First-principles data

Calculations on monoclinic I3LaO9 in Cc with r2SCAN yield a volume of 15.6 Å3/atom. As measured, it has a volume of 15.50 Å³/atom (293 K, diffraction).
With r2SCAN shifted to the HSE06 gap, we obtain for Ag2ZrSeS2 in C2/m a n (λ = 589 nm, E at 8° to a) of 3.09, a n (E ∥ b, λ = 589 nm) of 3.55 and a refractive index at 589 nm for light polarized nearly perpendicular to the ab plane of 3.69.
Calculations on trigonal AsPSb2Ti4 in P-3m1 with r2SCAN yield a dNN(Ti–P) of 2.46 angstrom, a dNN(Ti–As) of 2.53 angstrom and a dNN(Ti–Sb) of 2.81 angstrom.
With r2SCAN, we obtain for monoclinic Au2CuSn4 in C2/m a plasma frequency ωp of 6.56 eV, a r.m.s. Fermi speed of 10.0 ×10⁵ m/s, a figure of merit ρ0λ of 12.1 ×10⁻¹⁶ Ω m², a lowest plasma frequency ωp of 6.14 eV, a maximum plasma frequency of 6.77 eV and a ρλ along the most favorable axis of 11.5 ×10⁻¹⁶ Ω m².